Rh2PtTi2Al2 in R3m (1 + 1 superlattice) was studied in HSE06, where its cell volume per atom equals 15.3 Å³/atom.
Within PBEsol, MgZrCo4 in F-43m, No. 216 is found to have a cell volume per atom of 12.8 Å³/atom.
Within r2SCAN, Ni2Pd2GeSi in P4/mmm, No. 123 (superlattice with 2/2 periodicity) is found to have a cell volume per atom of 14.3 Å³/atom.
Within PBEsol, Mg2CoRhGa3 in Cm, No. 8 (superlattice with 1/1 periodicity) is found to have a cell volume per atom of 15.8 Å³/atom.
Within PBEsol, ScInNb2O8 in P2_1, No. 4 (superlattice with 2/2 periodicity) is found to have a cell volume per atom of 11.8 Å³/atom.
Within PBEsol, CuNi in P-3m1 (4 + 4 superlattice) is found to have a cell volume per atom of 10.9 Å³/atom.
Within r2SCAN, Fe3Ni3C2 in P321, No. 150 (superlattice with 1/1 periodicity) (remark: doubtful) is found to have a cell volume per atom of 10.0 Å³/atom.
Sc4CuAuZnAl in R3m, No. 160 (superlattice with 1/1 periodicity) was studied in PBEsol, where its cell volume per atom equals 18.2 Å³/atom.
FrKAgAuTe2 in P3m1, No. 156 (superlattice with 1/1 periodicity) was studied in PBEsol, where its cell volume per atom equals 33.7 Å³/atom.
Within PBEsol, TiW2Mn in P4/nmm, No. 129 is found to have a cell volume per atom of 14.3 Å³/atom.
WN2 in P-6m2 was studied in PET-OMAD-S (machine-learned potential), where its cell volume per atom equals 9.4 Å³/atom. In experiments on WN2 (R-3m), the volume is 13.18 Å³/atom (diffraction).
Within HSE06, fluorite ceria is found to have a cell volume per atom of 13.1 Å³/atom. Measurements on it find a volume of 13.19 Å³/atom (295 K, diffraction).
Ti3InN in Pm-3m, No. 221 was studied in PET-OMat-S (machine-learned potential), where its cell volume per atom equals 14.9 Å³/atom.
AlGaN2 in P-4m2, No. 115 (superlattice with 2/2 periodicity) was studied in PBEsol, where its cell volume per atom equals 10.9 Å³/atom.
Ge2SnPbC2 in Imm2, No. 44 (superlattice with 1/1 periodicity) was studied in MACE-MPA-0 (machine-learned potential) (remark: doubtful: the cells may differ in a second way, such as a distortion that only some of them made, so their differences needn't come from the stated change), where its cell volume per atom equals 20.1 Å³/atom.
Within MACE-MPA-0 (machine-learned potential), Pd4GeSi in P4/mmm is found to have a cell volume per atom of 16.3 Å³/atom.
ScCoBC in Pmm2 (2 + 2 superlattice) was studied in r2SCAN, where its cell volume per atom equals 11.0 Å³/atom.
Within EAM (force field), Ni2Pd3Au in Cmmm, No. 65 is found to have a cell volume per atom of 14.1 Å³/atom.
Within PET-OMat-S (machine-learned potential), scheelite-type barium tungstate in I4_1/a, No. 88 is found to have a cell volume per atom of 17.7 Å³/atom.
Within BEEF-vdW, Ba2TaNbO6 in P4/mmm, No. 123 (superlattice with 1/1 periodicity) is found to have a cell volume per atom of 14.1 Å³/atom.
Co2ZrSi2 in I4/mmm was studied in PET-OMat-S (machine-learned potential), where its cell volume per atom equals 13.6 Å³/atom.
Ta2Pd in P4/nmm, No. 129 was studied in PBEsol, where its cell volume per atom equals 16.6 Å³/atom.
Within HSE06, Cs2AuCuTeSe in C2/m, No. 12 (superlattice with 2/2 periodicity) is found to have a cell volume per atom of 42.2 Å³/atom.
Within r2SCAN, Hf2CdC in Cmcm, No. 63 is found to have a cell volume per atom of 17.0 Å³/atom.